Calculated properties

Compound; Space group; Functional; Result; observed
alpha-LiFeO2-type LiInO2; -; HSE06; theoretical least direct gap 4.10 eV; -
CuIn3P2S2; P-4m2, no. 115; HSE06; "theoretical least direct gap 1.08 eV; density 4.70 g/cm³; energy above competing phases 13 meV/atom"; -
Rb2Hg3Sn2S8; P21/c, no. 14; HSE06; theoretical least direct gap 2.74 eV; -
LaSeF; P63/mmc, no. 194; HSE06; theoretical least direct gap 2.63 eV; band gap = 2.81 eV (powder, diffuse reflectance)